Simulation summary

C15 CaPd2, pressure: 12 GPa by MACE-MPA-0 (machine-learned potential) (remark: without LO-TO splitting) => ω_max(Γ) 286 cm-1
CdHgSSe in #160 by optB88-vdW (remark: without LO-TO splitting) => ω_max(Γ) 255 cm-1
gold monoiodide (AuI) in #186 by DFT-PBEsol (remark: without LO-TO splitting) => ω_max(Γ) 128 cm-1
SnGe2SiO8 in #35 by PET-MAD-S 1.6 (machine-learned potential) (remark: without LO-TO splitting) => ω_max(Γ) 862 cm-1
Pb2TiTaO6 in P4/mmm by MACE-MPA-0 (machine-learned potential) (remark: without LO-TO splitting) => ω_max(Γ) 541 cm-1
Zn2GaSc3O8 in R-3m, on the lattice of Zn2GaAl3O8 by DFT-PBEsol (remark: without LO-TO splitting) => ω_max(Γ) 798 cm-1
TiZrSi2 in #26 by MACE-MPA-0 (machine-learned potential) (remark: without LO-TO splitting) => ω_max(Γ) 388 cm-1
α-lead difluoride in #62 by DFT-PBEsol (remark: without LO-TO splitting) => ω_max(Γ) 350 cm-1; vs observed: PbF2 (Fm-3m): highest zone-centre phonon = 257 cm⁻¹ (300 K, Raman scattering)